Calculated properties

Q: What does HSE06 give for CsTbS2 in R-3m?
A: The magnetic moment is 1.50 μB/atom.

Q: What does PBEsol give for the (110) surface of Hf2MnIr in P4/mmm (9.0 Å film)?
A: The magnetic moment is 0.31 μB/atom.

Task: estimate the r2SCAN result for Hf2NiAg3 in P4mm (remark: doubtful: a missing or small moment may come from starting with too little spin, or none).
Answer: magnetic moment 0.00 μB/atom

Q: What does r2SCAN give for a thin film exposing the (001) face of Rh4Pd (approximately 14 Å thick, {110} in cubic notation, with cobalt replacing the outermost rhodium)?
A: The magnetic moment is 0.82 μB/atom.

Q: What does PBEsol give for the FeRh4Si2 (10-11) surface in R-3m (3.5 Å thin film)?
A: The magnetic moment is 0.68 μB/atom.

Task: estimate the r2SCAN+rVV10 result for Hf5MnFe4 in P4/mmm.
Answer: magnetic moment 0.04 μB/atom

Q: What does HSE06 give for the (001) surface of ZrVSe4 in P21 (13.1 Å film)?
A: The magnetic moment is 0.17 μB/atom.

Q: What does r2SCAN+rVV10 give for Fe10CoPd in C2/m?
A: The magnetic moment is 2.48 μB/atom.

Task: estimate the PBEsol result for a (010) slab of CuGeO3 (copper germanate) in P21/c (10.1 Å thin film) (remark: doubtful: two programs disagree under PBEsol).
Answer: magnetic moment 0.20 μB/atom

Q: What does HSE06 give for the CoPtNi2 (100) surface in I-4m2 (5.4 Å thin film) (remark: doubtful: the run may have ended in a false, metastable or unconverged electronic or spin state)?
A: The magnetic moment is 1.16 μB/atom.

Task: estimate the HSE06 result for elpasolite Rb2NaNiF6.
Answer: magnetic moment 0.10 μB/atom

Q: What does r2SCAN+SOC give for the MgIrCoAl (110) surface in F-43m (4.2 Å thin film)?
A: The magnetic moment is 0.51 μB/atom.

Experimentally, MnFeCoSi (F-43m) has a saturation moment per atom of 0.8825 μB (single crystal, 50 K, magnetometry).
Q: What does r2SCAN-L give for MnFeCoSi in F-43m?
A: The magnetic moment is 1.00 μB/atom.

Q: What does HSE06 give for the BaScIrO6 (11-20) surface in P312 (5.3 Å thin film)?
A: The magnetic moment is 0.00 μB/atom.

Task: estimate the PBEsol result for the ErPdAsP (100) surface in P4/nmm (5.8 Å thin film).
Answer: magnetic moment 0.63 μB/atom

Task: estimate the HSE06 result for the (100) surface of Ba2MnB2O6 in C2/m (12.5 Å film) (remark: not the ground state).
Answer: magnetic moment 0.45 μB/atom